First-principles data

EAM (force field) run on B2 NiAl, biaxially strained by -1.6% in the (111) plane finished: volume = 11 Å³ per atom; vs expt.: unstrained NiAl (Pm-3m): volume = 11.96 Å³/atom (diffraction)
PBE run on C15 LaNi2 [Fd-3m], -1.5% biaxial strain in the (001) plane finished: volume = 17 Å³ per atom; vs expt.: unstrained LaNi2 (Fd-3m): volume = 15.86 Å³/atom (diffraction)
PBEsol run on In2AlN2As [Pm], in the In2AlN2P lattice finished: density of states within about 0.4 eV of the Fermi level = 0.097 states/eV per atom
PET-OMat-S (machine-learned potential) run on In3PAsSb [P3m1] finished: elastic constant C44 = 18.97 GPa, Poisson's ratio (Hill average) = 0.293, Vickers hardness (empirical estimate) = 3.225 GPa, longitudinal speed of sound in a polycrystal = 3.764 km/s, transverse speed of sound in a polycrystal = 2.038 km/s, elastic Debye temperature = 216.0 K